| compound | symmetry | system | theory | result | experiment |
|---|---|---|---|---|---|
| NiAl₃O₆ | #146 | - | DFT (r2SCAN) | computed least direct gap 0.69 eV | - |
| Ga₃S₇ | #9 | - | r2SCAN+rVV10 | net magnetic moment 0.00 μB/atom | - |
| GdTiO₃ | #63 | - | r2SCAN+U | largest atomic moment 6.86 μB; magnetisation 0.00 T; lead of parallel spins over the best other order -30 meV per magnetic atom | GdTiO3 (Pnma): saturation moment per atom = 1.216 μB (single crystal, 5 K, vibrating-sample magnetometry at 9 T) |
| Co₂Te₃ | #148 | double counting: fixed, bands: pbesol, kelvin: 600 | PBEsol+DMFT at 600 K with a fixed double counting, paramagnetic | paramagnet's gap by DMFT 0.0 eV; mass enhancement by DMFT 1.51; electronic heat capacity coefficient γ by DMFT, per formula unit 15.4 mJ/(mol K²); paramagnet's largest lasting local moment along one axis by DMFT 0.62 μB; largest instantaneous local moment along one axis by DMFT 1.48 μB | - |
| Y₂Si₅ | #123 | - | DFT (r2SCAN) | computed band gap 0.00 eV | - |
| TaNbIr₈ | #38 | - | DFT (r2SCAN) | formation energy -0.55 eV/atom | - |
| RuIrSn₆ | #64 | non-spin-polarized | DFT (r2SCAN) | formation energy -0.09 eV/atom | - |
| Sb(SO4)F3 | P212121 | - | r2SCAN+rVV10 | volume 13.3 Å³/atom | - |
| Fe2Rh2H | Cmce | - | DFT (r2SCAN) | volume 11.2 Å³/atom | - |
| Cu₂CoSe₃ | #147 | - | r2SCAN+rVV10 | net magnetic moment 0.00 μB/atom | - |
| Na₂LiRhH₄ | #63 | - | DFT (r2SCAN) | computed band gap 0.92 eV | - |
| CoAl₂TiO₆ | #166 | - | r2SCAN+U | volume 11.1 Å³/atom | - |
| CuNi₂O₄ | #15 | - | hybrid DFT (HSE06) | mean altermagnetic splitting in HSE06 0.115 eV | - |
| CoMn₂O₅ | #9 | - | r2SCAN+U | largest atomic moment 2.55 μB; magnetisation 0.00 T; lead of parallel spins over the best other order -20.9 meV per magnetic atom | - |
| Mo₂OF₄ | #9 | - | r2SCAN+U | net magnetic moment 0.00 μB/atom | - |
| Fe₂InIrO₆ | #164 | - | hybrid DFT (HSE06) | computed band gap 1.26 eV | - |
| orthorhombic lutetium manganite | - | - | DFT (r2SCAN) | density 8.45 g/cm³; energy above competing phases 33 meV/atom; cohesive energy 6.21 eV/atom | - |
| RbK₃(SeS)(CO₃) | #156 | - | DFT (r2SCAN) | bulk modulus 21 GPa | - |
| NaZr2TiSe6 | P-31m | double counting: fixed, bands: pbesol, kelvin: 600 | PBEsol+DMFT at 600 K with a fixed double counting | magnetic ions' share of the states at the poorer edge of the gap by DMFT, taken as 0 if there is no gap or a wide band sets it 0.00 % | - |
| TcO2 | P42/mnm | (101) surface | DFT (r2SCAN) | work function 4.67 eV | - |
| Sn₃VO₅ | #14 | - | r2SCAN+U+rVV10 | density 6.25 g/cm³; energy above competing phases 38 meV/atom; states at Fermi level 0.06 per eV per atom | - |
| Y₂Zn₂O₅ | #43 | - | DFT (r2SCAN) | density 5.39 g/cm³; energy above competing phases 77 meV/atom; cohesive energy 5.62 eV/atom | - |
| Nb₃SbS₆ | #166 | - | r2SCAN+rVV10 | volume 19.6 Å³/atom | - |
| Co₂Zn | #164 | (011̄2)-oriented surface | r2SCAN+rVV10 | work function 4.74 eV | - |